| Compound | Space group | Theory | Result | experiment |
|---|---|---|---|---|
| monoclinic HfTi₂N₃Cl₃ | P2/c, monoclinic | HSE06 | calculated minimum direct band gap 2.00 eV | - |
| monoclinic molybdic anhydride (MoO₃) | Pm, monoclinic | HSE06 | calculated minimum direct band gap 2.04 eV | MoO3 (orthorhombic alpha-MoO3, Pnma): smallest direct gap 3.2 eV (nanostructure, diffuse reflectance spectroscopy) |
| hexagonal LiNi₃B₂ | P6₂22, hexagonal | r²SCAN | volume per atom 9.5 Å³/atom | - |
| SiC | Pbam | HSE06 | calculated minimum direct band gap 3.76 eV | SiC (3C, F-43m): smallest direct gap 6.0 eV (298 K) |
| orthorhombic UFe₂SiC | Cmcm, orthorhombic | PBE | E_f -0.39 eV/atom | - |
| antifluorite dipotassium monosulfide | - | PBE | volume per atom 34.6 Å³/atom | volume 33.65 Å³/atom (diffraction) |
| orthorhombic La₃Ag₄Si₄ | Immm, orthorhombic | r²SCAN | E_f -0.55 eV/atom | - |
| tetragonal Tl₂FePdCl₆ | I4/mmm, tetragonal | r2SCAN+U+rVV10 | volume per atom 24.6 Å³/atom | - |
| orthorhombic Ca₂MnSb₂ | Ibam, orthorhombic | r²SCAN | E_f -0.97 eV/atom | - |
| Na3Sc4Ti2O8 | R-3m | r²SCAN | total magnetic moment per atom 0.00 μ_B/atom | - |
| PdAuPb | Pnma | r²SCAN | formation energy ΔE_cp relative to the most competing phases 16 meV atom⁻¹ | - |
| tetragonal MoBeSi | P4/nmm, tetragonal | PBE | D_calc 5.97 g/cm³; energy of cohesion 5.02 eV/atom; N(E_F) 0.65 per eV per atom | - |